Computed values

According to r2SCAN, half-Heusler TiCoSb (space group F-43m) has a theoretical min. direct gap of 1.934 eV.
At the GW (G₀W₀@PBE) level, hexagonal YAlO3 (space group P63/mmc) shows a theoretical min. direct gap of 5.748 eV.
According to PBE, cubic K2SiF6 (space group Fm-3m) (+1.6% uniaxial strain along [001]) has a theoretical min. direct gap of 7.135 eV. When unstrained K2SiF6 (Fm-3m) is measured, the optical gap is 9.6 eV (powder, 7.3 K, exciton peak in synchrotron VUV luminescence excitation spectrum).
According to HSE06, ordered Zn0.5Hg0.5S0.5Se0.5 (space group Pmm2) has a theoretical min. direct gap of 1.076 eV.
According to LDA+U, CaCdC2O6 (space group R-3) has a theoretical min. direct gap of 4.582 eV.
At the PBE+D3(BJ) level, GaS (space group P6_3mc) shows a theoretical min. direct gap of 1.627 eV. When GaS (phase not stated) is measured, the smallest direct gap is 3.05 eV (single crystal, 77 K).
At the PBE level, SrTiO3 (space group R3m) ((11-20) plane strained biaxially by +1.5%) (remark: doubtful: the cells may differ in a second way, such as a distortion that only some of them made, so their differences needn't come from the stated change) shows a theoretical min. direct gap of 2.761 eV. In experiments on unstrained SrTiO3 (perovskite, Pm-3m), the smallest direct gap is 3.75 eV (ellipsometry).
According to PBE, B6As5N (space group P31m) has a theoretical min. direct gap of 1.571 eV.
According to HSE06@PBE, GeSiN2O (space group P2_1) has a theoretical min. direct gap of 5.399 eV.
At the HSE03 level, Ga3B2P5 (space group R3m) shows a theoretical min. direct gap of 1.510 eV.
According to PBE0@PBE, ordered Cd0.25Zn0.75O (space group Cm) has a theoretical min. direct gap of 2.707 eV. Measurements on Cd0.25Zn0.75O (alloy, P63mc) find a band gap of 2.46 eV (film, near-band-edge luminescence).
At the HSE06@PBE level, GeSi3O8 (space group Pmmm) (+1.6% biaxial strain in the (001) plane) shows a theoretical min. direct gap of 5.535 eV.
At the PBEsol level, an ultrathin sheet of ordered GaSe0.5S0.5 shows a theoretical min. direct gap of 2.053 eV.
At the PBE level, InScO3 (space group P6_3/mmc) shows a theoretical min. direct gap of 2.582 eV.
According to PBE, Ta2O5 (space group I4/mmm) (under 6 GPa) has a theoretical min. direct gap of 1.722 eV. Experiment gives Ta2O5 (Amm2) at ambient pressure a band gap of 4.0 eV (powder, diffuse reflectance).
At the PBEsol level, hexagonal Na3Sb shows a theoretical min. direct gap of 0.418 eV. Experimentally, it has a band gap of 1.1 eV (hexagonal, n-type photocathode).
According to HSE06@PBE, LaYAl2O6 (space group I-42m) has a theoretical min. direct gap of 5.459 eV.
At the HSE06 level, V2O5 (space group P-1) ((100) plane strained biaxially by +3%) shows a theoretical min. direct gap of 2.961 eV. When unstrained V2O5 (Pmmn) is measured, the smallest direct gap is 2.3 eV (powder, diffuse reflectance).
According to PBE, Sr2AlSbO6 (space group Fm-3m) (uniaxial [110] strain of +1.5%) has a theoretical min. direct gap of 1.733 eV.
According to GW (G₀W₀@PBE), ZnAl2SnN4 (space group Pm) has a theoretical min. direct gap of 1.829 eV.
According to PBE0@PBE, Cs2S3 (space group Cmc21) (on the lattice of Cs2Se3) has a theoretical min. direct gap of 3.263 eV.
At the vdW-DF-cx level, Li2Co3NbO8 (space group R-3m) shows a theoretical min. direct gap of 0.702 eV.
According to LDA, alpha-quartz SiO2 (space group P3_121) has a theoretical min. direct gap of 6.039 eV. When SiO2 (P42/mnm) is measured, the optical gap is 8.75 eV (single crystal, 290 K, optical absorption threshold).
At the SCAN level, Na2MgGeO4 (space group Pmm2) (same cell size and shape as Na2CdGeO4) shows a theoretical min. direct gap of 0.354 eV.
According to GLLB-SC, MgGeSe2 (space group P3m1) has a theoretical min. direct gap of 0.935 eV.
At the HSE06@PBE level, an ultrathin sheet of AlCl3 shows a theoretical min. direct gap of 7.014 eV.
At the HSE06@PBE level, K2NaGaP2 (space group Ibam) (uniaxial [010] strain of +3%) shows a theoretical min. direct gap of 1.898 eV.
At the PBE0@PBE level, Zn2HfSnO6 (space group R3) (-0.8% biaxial strain in the (11-20) plane) shows a theoretical min. direct gap of 5.371 eV.
According to PBEsol, Hf3SiO8 (space group Amm2) has a theoretical min. direct gap of 3.561 eV.
According to HSE06+D3(BJ)-ATM, ordered Ba0.5Sr0.5HfO3 (space group Imm2) (under 10 GPa) has a theoretical min. direct gap of 5.652 eV.
At the HSE06@PBE level, LiAgF2 (space group I-42d) shows a theoretical min. direct gap of 3.191 eV.
At the LDA level, an ultrathin sheet of PtSe2 shows a theoretical min. direct gap of 1.556 eV.